Calculated properties

(111) surface of diamond strained by −1.75% and fully terminated with equal numbers of chlorine, fluorine and hydrogen atoms; VASP (PBE); grafting energy 0.997 eV per site; ionisation potential 6.01 eV; electron affinity 1.86 eV
Cl3 Cs1 Li2 [I4/mmm]; r2SCAN+rVV10; formation energy -2.19 eV/atom
Ba1 K2 O2 [P-4m2]; r2SCAN+rVV10; net magnetic moment 0.00 μB/atom
Mg1 Mo1 N2 [P6<sub>3</sub>/mmc]; hybrid DFT (HSE06); calculated least direct gap 2.38 eV
Cs1 La1 Se2 [R-3m]; the study of doping limits (r2SCAN+rVV10, against HSE06's band edges); p-type doping limit above the valence-band top 0.12 eV; n-type doping limit below the conduction-band bottom -0.59 eV
CdTe: CdTe with 2 Cl added and 3 Te removed, in charge state +2, structure 3cbc6a; our DFT code (PBEsol); energy from the start -0.06 eV
B2 NiGa [Pm-3m]; DFT (r2SCAN); density 8.95 g/cm³; energy above competing phases 40 meV/atom; cohesive energy 4.11 eV/atom; states at Fermi level 0.40 per eV per atom
B2 HfRu [Pm-3m]; DFT (r2SCAN); volume 16.8 Å³/atom; vs measured: volume = 16.77 Å³/atom (diffraction)
Ba1 Cu2 Ga1 [R-3m]; DFT (r2SCAN); volume 22.5 Å³/atom
(001) Pa4 Th1 surface [P4/nmm]; DFT (r2SCAN); surface energy 1.17 J/m2
Pb2 Pd1 [I4/mcm]; DFT (r2SCAN); volume 23.7 Å³/atom; vs measured: volume = 22.95 Å³/atom (diffraction)
Cs3Rh2I9 [P-3m1]; r2SCAN+rVV10; volume 37.9 Å³/atom
(110) Si1 Tc2 W1 surface [Fm-3m]; r2SCAN+rVV10; work function 4.75 eV
(001) Ag1 Ba2 Sc1 Si2 surface [P-4m2]; r2SCAN+rVV10; work function 1.88 eV
Cr1 F1 O1 [P2<sub>1</sub>/m]; r2SCAN+U+rVV10; formation energy -2.48 eV/atom
(0001) Cs1 Hf2 P3 surface [P-3m1], alternate slab termination; r2SCAN+rVV10; surface energy 1.10 J/m2